First-principles data

compound  symmetry  case  theory  remark  highest zone-center phonon [cm-1]  measured
M-YTaO4  -  at 4.5 gigapascals  DFT (r2SCAN)  without LO-TO splitting  833  YTaO4 (C2/c) at ambient pressure: highest zone-centre phonon 825 cm⁻¹ (powder, Raman at room temperature)
orthorhombic YInO3  -  (001) plane strained biaxially by +3%, remaining dimensions unchanged  CHGNet 0.3.0+D3(BJ) (machine-learned potential)  without LO-TO splitting  555  unstrained YInO3 (P63cm): highest zone-centre phonon 611 cm⁻¹ (powder, 295 K, Raman)
ordered Cd0.25Zn0.75Te  Pmm2  -  DFT (PBEsol)  without LO-TO splitting  186  -
NbRuBi  F-43m  -  DFT (PBEsol)  without LO-TO splitting  212  -
NiAu2Zn  Fm-3m  -  DFT (PBEsol)  without LO-TO splitting  183  -
K2H2Te  C2/c  -  PBEsol+SOC  without LO-TO splitting  4024  -
Sr2Cr3As2O2  I-4m2  -2% biaxial strain in the (001) plane  DFT (PBEsol)  without LO-TO splitting  573  -
HfWTi2C4  R3m  at the lattice parameters of TaWTi2C4  PET-OMAD-S (machine-learned potential)  without LO-TO splitting  738  -
TaV3S4Se4  P3m1  -  r2SCAN+D3(BJ)  doubtful; without LO-TO splitting  412  -
CsMgSbBr6  P312  -  BEEF-vdW  without LO-TO splitting  233  -
SnSi5C6  P3m1  -  DFT (r2SCAN)  without LO-TO splitting  945  -
YGa2AlN4  I-4  -  DFT (r2SCAN)  without LO-TO splitting  654  -